Within PBEsol+D3(BJ), Sb_Ge in ordered Ge0.2Si0.8C (space group I-4m2) (1/5 substitution) is found to have a calculated widest gap near the Fermi level of 1.246 eV and a calculated gap between filled and empty levels of 0.000 eV. Mg3SSeTe (100) (space group Imm2) (thickness t = 8.5 Å) was studied in GGA-PBEsol, where its surface energy equals 0.4 J/m2. The (10-11) surface of AuAg2 (space group P-3m1) (12.0 Å film) was studied in GGA-PBE, where its surface energy equals 0.7 J/m2. Within MACE-MPA-0+D3(BJ) (machine-learned potential), the (010) surface of Ta2O5 (space group Cmmm) (6.6 Å film) is found to have a surface energy of 0.9 J/m2. The (100) surface of TiGaSb (space group Fdd2) (6.6 Å film) was studied in GGA-PBEsol, where its mean distance to the nearest neighbour equals 2.665 Å, its distance between the film's outermost nuclei equals 5.617 Å and its shortest distance between two atoms equals 2.598 Å. V_Y^0 in YLuF6 (space group P2/m) (32-atom simulation cell, with respect to the elemental phases) was studied in GGA-PBE (remark: doubtful: it includes the strain energy of another functional's geometry), where its defect formation energy equals 18.9 eV. Within HSE06@PBE, a (110) film of SiO2 (about 12 Å thick, with S for the outermost O) is found to have a calculated smallest direct gap of 4.381 eV. Ge_P in Li2BaMgP2O8 (space group P-3) (1/6 substitution) was studied in GGA-PBEsol, where its net spin moment of the cell equals 1 μB and its largest spin moment on one atom equals 0.361 μB. In2Ga3AlAs6 (space group Cm) was studied in GGA-PBE (remark: doubtful: it includes the strain energy of another functional's geometry), where its energy of formation equals -0.3 eV/atom. A neutral Ti vacancy (site 1 of 2) in HfZrTi4N6 (space group C2/m) (24-atom cell, from the pure elements) was studied in LDA (remark: doubtful: it includes the strain energy of another functional's geometry), where its defect formation energy equals 4.4 eV. PtAgCu2 (space group Pmm2) was studied in r²SCAN, where its volume equals 14 Å³/atom. Within GGA-PBE, Lu2O3 (0001) (space group P-3m1) (thickness t = 16.9 Å) (remark: doubtful: it includes the strain energy of another functional's geometry) is found to have a surface energy of 0.5 J/m2. In experiments on HfO2 (P21/c), the formation enthalpy is -1144.7 kJ/mol (monoclinic, 298 K). baddeleyite-type HfO2 was studied in LDA (remark: doubtful: it includes the strain energy of another functional's geometry), where its energy of formation equals -4.0 eV/atom. Zr_Hf (next to 3 C and 3 N) in Hf2CN (space group R-3m) (biaxial ε_∥ = -0.5% in (0001) ({111} in cubic indices), 1/16 substitution) was studied in GGA-PBEsol, where its density of states within about 0.4 eV of the Fermi level equals 0.243 states/eV per atom. Within GGA-PBEsol, Sc2ZnS4 thiospinel is found to have a volume of 20 Å³/atom. Within PBE+D4, CdAs (001) (space group Pbca) (thickness t = 12.2 Å) (remark: doubtful: it includes the strain energy of another functional's geometry) is found to have a surface energy of 0.6 J/m2. tetragonal SiS2 (110) (thickness t = 14.0 Å) was studied in GGA-PBE, where its mean distance to the nearest neighbour equals 2.111 Å, its distance between the film's outermost nuclei equals 13.85 Å and its shortest distance between two atoms equals 1.951 Å. ordered Mg0.5Zn0.5O (11-20) (space group R-3m) (thickness t = 6.1 Å) was studied in GGA-PBE, where its surface energy equals 1.7 J/m2. Within HSE06@PBE, GaAl2As3 (100) (space group Imm2) (thickness t = 12.1 Å) is found to have a calculated smallest direct gap of 2.006 eV. Within GGA-PBEsol, CuAlTe2 (110) (space group I-42d) (thickness t = 6.4 Å) is found to have an electron affinity of 5.0 eV. Experimentally, AlTaO4 (C2/m) has a = 12.135, b = 3.776, c = 6.449 Å (database entry for the structure in Z. Anorg. Allg. Chem. 596, on the paper's own axes). Experimentally, AlTaO4 (alumotantite, Pbcn) has a density of 7.47 g/cm³. Within GGA-PBEsol, AlTaO4 (space group C2/m) is found to have a lattice constant a of 12.17 Å, a lattice constant b of 3.785 Å, a lattice constant c of 6.458 Å, a density of 6.376 g/cm³, a mean distance to the nearest neighbour of 1.868 Å and a β of the conventional cell of 107.7 °. Sb_Te in a sheet of B2CTe (11.1% Sb substitution) was studied in GGA-PBEsol, where its height between the outermost atoms equals 3.304 Å, its mean distance from the doped site to its 3 nearest neighbours equals 2.298 Å and its change in area per atom equals -1.178 %. V_O^0 (next to 1 Al) in ordered InGa0.5Al0.5O3 (space group P-6m2) (supercell of 30 atoms) was studied in GGA-PBEsol, where its calculated widest gap near the Fermi level equals 0.752 eV and its calculated gap between filled and empty levels equals 0.336 eV. V_N^0 in Cs2FeCdC6N6 (space group Fm-3m) (supercell of 32 atoms) was studied in GGA-PBE, where its mean outward shift of the defect site's first shell of neighbours equals -0.355 Å and its largest shift of a host atom equals 0.893 Å.